DFT results

| Compound | Symmetry | System | Theory | Result | lab value |
|---|---|---|---|---|---|
| Be5Se4S | I-4 | temperature: 300 | r2SCAN+rVV10 | lattice thermal conductivity along the most conductive direction at 300 K (BTE, r2SCAN) 57.80 W/m-K; isotope-pure κph at T = 300 K, averaged over directions (BTE, r2SCAN) 79.88 W/m-K; r2SCAN BTE 4ph share of heat-carrying phonon scattering at T = 300 K 4.3 %; Λ at κ_cum/κL = 0.5 (r2SCAN phonon BTE, 300 K) 271.7 nm; r2SCAN phonon thermal conductivity in the a direction at 300 K from Boltzmann transport theory 56.29 W/m-K; r2SCAN lattice thermal conductivity κL in the b direction at 300 K from the phonon Boltzmann equation 56.29 W/m-K | - |
| NaI | P63/mmc | no spin | r2SCAN meta-GGA | volume per atom 41.1 Å³ per atom | NaI (Fm-3m): volume = 33.90 Å³/atom (diffraction) |
| gallium subsulfide | P6₃/mmc, #194 | (10-13) slab | r2SCAN+rVV10 | surface energy γ 0.21 J/m2 | - |
| Zn8(NH2)8ClF7 | P1 | - | DD-RSH-CAM with spin-orbit coupling | theoretical bandgap energy 7.67 eV | - |
| TlAgS | Pbca | (110) surface | r2SCAN meta-GGA | surface energy γ 0.26 J/m2 | - |
| Pd₁₆B₃ | C2/c, #15 | - | r2SCAN meta-GGA | bulk modulus B 173 GPa | - |
| Ti₄Nb₂GaAlH₂ | I4/mmm, #139 | - | DFT (PBEsol) | bulk modulus B 147 GPa | - |
| CaPb2WO6 | Pa-3 | - | r2SCAN meta-GGA | net spin moment 0.00 μ_B/atom | - |
| Ba₂VWO₆ | Fm-3m, #225 | - | HSE06, on the structure from r2SCAN+U | optical dielectric constant 6.51 | - |
| TlInGaI₃ | P2₁/m, #11 | - | r2SCAN+rVV10 | formation energy from the elements -0.52 eV per atom | - |
| thortveitite (scandium disilicate) | - | carriers: holes | full matrix elements in PBEsol, on HSE06's bands | μh from full matrix elements 3 cm² V⁻¹ s⁻¹ | - |
| Sr₄Mg₈In₃Ga₃Al₂N₁₆ | Cm, #8 | - | Meep, on r2SCAN with the gap of HSE06 | wire-grid PER at 193 nm 40.2 dB; wire-grid polarizer transmittance at 193 nm 29 % | - |